First-principles data

Ag was studied in r2SCAN meta-GGA, where its mean atomic volume equals 17.3 A^3/atom. Experiment gives it a volume of 17.05 Å³/atom (293 K, diffraction).

Ta2AlB6 (R-3m) was studied in revPBE (remark: doubtful: it includes the strain energy of another functional's geometry), where its ΔE_mix vs. P6/mmm AlB2 and P6/mmm TaB2 equals -5.477 meV atom⁻¹.